Calculated properties

- WV2Re2Al (Pm, #6), 2 + 2 superlattice: r2SCAN meta-GGA mean distance from Re to its 6 nearest neighbours 2.526 Å, mean distance from V to its 6 nearest neighbours 2.482 Å
- MgCdC3 (P2/m, #10), 1 + 1 superlattice: HSE06 hybrid DFT calculated band gap 0.65 eV
- Heusler TaCo2Al: WC density of states within about 0.4 eV of the Fermi level 0.524 states/eV per atom, spin polarisation near the Fermi level 3.23 %, largest spin moment on one atom 0.969 μB; vs experiment: ordered moment = 0.75 μB (for Co)
- ZnO: AFQMC cohesive energy 3.815 eV/atom; vs experiment: cohesive energy = 174 kcal/mol, or 3.77 eV per atom
- NaFeF3 (Cmcm, #63): WC net magnetic moment 0.80 μB/atom
- AgCuIn2 (P-6m2, #187): DFT (PBEsol) formation energy 0.09 eV/atom
- CsNaZn2AsP (P4mm, #99), 1 + 1 superlattice: PET-OMat-S (machine-learned potential) elastic constant C44 12.40 GPa, highest zone-centre vibration of the computed cell 269.8 cm⁻¹, Poisson's ratio (Hill average) 0.223, longitudinal speed of sound in a polycrystal 3.308 km/s, transverse speed of sound in a polycrystal 1.975 km/s, elastic Debye temperature 218.9 K
- Mo2NiPt (P2/m, #10), 2 + 2 superlattice: r2SCAN meta-GGA mean distance from Pt to its 12 nearest neighbours 2.734 Å, mean distance from Ni to its 12 nearest neighbours 2.686 Å
- PNBrCl (Cm, #8), 2 + 2 superlattice: HSE06+D3 volume 26.9 Å³/atom
- InBiTeSe (R3m), 1 + 1 superlattice: r²SCAN+D3(BJ) volume 30.1 Å³/atom
- γ'-MoC: DFT (PBEsol) volume 10.2 Å³/atom
- GdErB3C2 (Pmmm, #47), 2 + 2 superlattice: r2SCAN meta-GGA density of states within about 0.4 eV of the Fermi level 0.349 states/eV per atom, spin polarisation near the Fermi level -22.96 %, largest spin moment on one atom 6.959 μB
- CaCoRuSiGe (P4mm), 2 + 2 superlattice: SCAN (remark: doubtful: it includes the strain energy of another functional's geometry) formation energy -0.56 eV/atom
- AgF2 (Immm): r²SCAN+D3(BJ) volume 13.7 Å³/atom; vs experiment: AgF2 (Pbca): volume = 13.59 Å³/atom (diffraction)
- Pd4Ag2AlGa (Pmmm), 1 + 1 superlattice: DFT-LDA (remark: doubtful: it includes the strain energy of another functional's geometry) formation energy -0.52 eV/atom
- AuIn (P63/mmc): PET-OMAD-S (machine-learned potential) volume 22.0 Å³/atom
- cubic perovskite SrSiO3: rigid-ion Morse (force field) volume 10.5 Å³/atom; vs experiment: SrSiO3 (C2/c): volume = 14.92 Å³/atom (293 K, diffraction)
- BaIrS2 (Cmcm): r²SCAN+rVV10 volume 24.4 Å³/atom
- BaCaCuZn4Ge3 (Pmm2), 1 + 1 superlattice: r2SCAN meta-GGA density of states within about 0.4 eV of the Fermi level 0.311 states/eV per atom
- Eu2HFCl2 (P21/m), 2 + 2 superlattice: HSEsol largest spin moment on one atom 6.730 μB
- ZrPtCuIn (P4_2/mmc, #131): r2SCAN meta-GGA density 11.10 g/cm³, mean distance to the nearest neighbour 2.827 Å, lattice constant a 4.543 Å, lattice constant c 6.733 Å, mean distance from Pt to its 8 nearest neighbours 2.827 Å
- MnNi4Cu3 (P4/mmm, #123): mBEEF density of states within about 0.4 eV of the Fermi level 0.859 states/eV per atom, spin polarisation near the Fermi level -36.42 %, largest spin moment on one atom 3.648 μB
- Mg2Au4AlGa (P-6m2), 2 + 2 superlattice: r2SCAN meta-GGA calculated band gap 0.00 eV
- ScCoC2 (Amm2, #38): DFT (PBEsol) elastic Debye temperature 690.6 K